rev-vdW-DF2 gives Cr2GaC (P63/mmc) (remark: in its own antiferromagnetic order) a magnetic moment of 0.00 μB/atom.

Measurements on NaCl (Fm-3m) find a bulk modulus of 26.6 GPa (4.2 K). PBE0 predicts that rock-salt NaCl (Fm-3m) has a bulk modulus of 25 GPa.

HSEsol gives KPb2Cl5 (P21/c) (remark: it relaxed far from the starting structure; the highest of several in any direction) a LO phonon at Γ of 232 cm⁻¹.

Experiment gives Yb2CdS4 (Fd-3m) a volume of 24.24 Å³/atom (diffraction). DFT (PBE) gives Yb2CdS4 thiospinel a volume of 25.1 Å³/atom.